Simulation summary

At the HSE06 level, MoSr2O5 (C2) (at 6 GPa) shows a softest optical mode frequency at q = 0 (negative if unstable) of 128.9 cm-1. At the PBEsol level, RuZr2Si2 (Immm) (+0.5% uniaxial deformation along [001]) shows a DOS within ~0.2 eV of E_F of 0.567 states/eV per atom, an elastic strain energy of 0.362 meV per atom and an axial stress under uniaxial loading (tensile positive) of 1.407 GPa. According to HSE06, CuLi5O4 (C2/m) has a theoretical lowest direct band-gap energy E_dir of 3.172 eV. At the B1WC level, AuGeAs (C2) shows a theoretical bandgap of 0.65 eV. At the CAM-B3LYP level, LaFBr2 (P63/mmc) shows a theoretical lowest direct band-gap energy E_dir of 8.074 eV. According to rVV10, ZrSn3Te7Se (Pm) has an E_form of -0.29 eV/atom. According to PBEsol, ZnCuPtSr (R3m) (+1.6% uniaxial deformation along [1-100]) has a cell volume per atom of 21.1 Å³ per atom. According to rVV10, SnTaTiSe6 (P3m1) has a softest optical mode frequency at q = 0 (negative if unstable) of 19.24 cm-1. According to HSE06, Sr6S5Te (C2/m) (same cell size and shape as Ba6S5Te) has a theoretical lowest direct band-gap energy E_dir of 3.355 eV. At the evGW0@r2SCAN level, AlHg2AgSe2S2 (Cm) shows a theoretical lowest direct band-gap energy E_dir of 0.982 eV. At the PET-OMAD-S (machine-learned potential) level, La2Ge2Te (R-3m) shows a softest optical mode frequency at q = 0 (negative if unstable) of 83.29 cm-1. At the MACE-MPA-0 (machine-learned potential) level, Cd4SSeTe2 (I-42m) shows an E_form of -0.54 eV/atom. At the r2SCAN level, ZnAgMg6 (I4/mmm) shows a resistivity ρ at 300 K of 7.4 micro-ohm cm. According to mBEEF, AlB2-type scandium diboride has a cell volume per atom of 10.0 Å³ per atom. Measurements on ScB2 (P6/mmm) find a volume of 10.08 Å³/atom (diffraction). According to r2SCAN, SnNiF6 (R-3) (-2% uniaxial deformation along [0001]) has a softest optical mode frequency at q = 0 (negative if unstable) of 134.9 cm-1. According to vdW-DF-C09, RhY2 (Fm-3m) has a DOS within ~0.2 eV of E_F of 0.964 states/eV per atom and a ⟨v_F⟩ of 4.285 10⁵ m/s. At the r2SCAN level, NaBaYWO6 (F-43m) shows a cell volume per atom of 14.3 Å³ per atom. At the M05-2X level, Al3PAs2 (I-4m2) (+1% biaxial strain in the (001) plane) shows a theoretical bandgap of 3.99 eV. According to PBEsol, NaCs2AsBr6 (Fm-3m) has a theoretical bandgap of 2.41 eV. At the mBJ level, CdMgRb2As2 (P-4m2) shows a conduction-band effective mass of 0.22 m_0. According to BLYP, Pt5Ag (Cmmm) has an E_form of 0.01 eV/atom. At the EAM (force field) level, Pd5Pt3 (R-3m) shows a single-crystal elastic constant C44 of 55.01 GPa, a Hill-averaged Poisson ratio of 0.386, a polycrystalline P-wave velocity of 4.647 km s⁻¹, a v_t (polycrystal) of 2.005 km s⁻¹ and a Debye temperature Θ_D from the average sound velocity of 275.5 K. At the r2SCAN level, ZnCu2Sr2O2S2 (I4/mmm) shows a lattice parameter along the a axis of 3.991 Å, a lattice parameter c of 17.77 Å, a theoretical density of 5.443 g cm⁻³ and a mean nearest-neighbour distance of 2.310 Å. Experiment gives it a = 4.008, c = 17.72 Å (powder X-ray diffraction). According to HSE06, SnCdNa2S3Se (Cm) has a cell volume per atom of 27.8 Å³ per atom.